Q: What does PET-OMAD-S (machine-learned potential) give for hcp Al [P63/mmc] (remark: without LO-TO splitting)?
A: The highest phonon wavenumber at q = 0 (without LO–TO splitting) is 306 cm⁻¹.

Task: estimate the PBEsol result for Al₂Ga₃N₄P [R3m] (remark: without LO-TO splitting).
Answer: highest phonon wavenumber at q = 0 (without LO–TO splitting) 716 cm⁻¹

Task: estimate the HSE06 result for TaLaSrBaO₆ [Cm] (remark: without LO-TO splitting).
Answer: highest phonon wavenumber at q = 0 (without LO–TO splitting) 789 cm⁻¹

Task: estimate the PBEsol result for SnGe₆Si [I-4] ((001) in-plane biaxial strain of +1%) (remark: without LO-TO splitting).
Answer: highest phonon wavenumber at q = 0 (without LO–TO splitting) 356 cm⁻¹

Q: What does PBEsol give for In₄AlPBi₄ [I-4m2] (remark: without LO-TO splitting)?
A: The highest phonon wavenumber at q = 0 (without LO–TO splitting) is 284 cm⁻¹.

Task: estimate the HSE03 result for Ti₅Mg [P-6m2] (at p = 15 GPa) (remark: without LO-TO splitting).
Answer: highest phonon wavenumber at q = 0 (without LO–TO splitting) 344 cm⁻¹

Task: estimate the r²SCAN result for periclase (MgO) (shear strain of +3% between the [001] and [110] directions) (remark: without LO-TO splitting).
Answer: highest phonon wavenumber at q = 0 (without LO–TO splitting) 399 cm⁻¹
Experimentally, unstrained MgO (rocksalt, Fm-3m) has a highest zone-centre phonon of 396 cm⁻¹ (single crystal, 300 K, infrared spectroscopic ellipsometry).

Q: What does PBEsol give for Pb3Sn3S4Se2 [P3m1] (+2% uniaxial strain along [0001], other dimensions held) (remark: without LO-TO splitting)?
A: The highest phonon wavenumber at q = 0 (without LO–TO splitting) is 226 cm⁻¹.

Task: estimate the PBEsol result for AlGa₂ZnCa [I-4m2] (biaxially strained by +3% in the (001) plane, cell otherwise fixed) (remark: without LO-TO splitting).
Answer: highest phonon wavenumber at q = 0 (without LO–TO splitting) 258 cm⁻¹

Task: estimate the PBEsol result for FeVF₆ [R-3] (remark: without LO-TO splitting).
Answer: highest phonon wavenumber at q = 0 (without LO–TO splitting) 562 cm⁻¹

Q: What does PBEsol give for Al₂ScYN₄ [P4/mmm] (remark: without LO-TO splitting)?
A: The highest phonon wavenumber at q = 0 (without LO–TO splitting) is 674 cm⁻¹.

Task: estimate the PBEsol result for Zn₃CdS₄ [R3m] (at p = 0.5 GPa) (remark: without LO-TO splitting).
Answer: highest phonon wavenumber at q = 0 (without LO–TO splitting) 344 cm⁻¹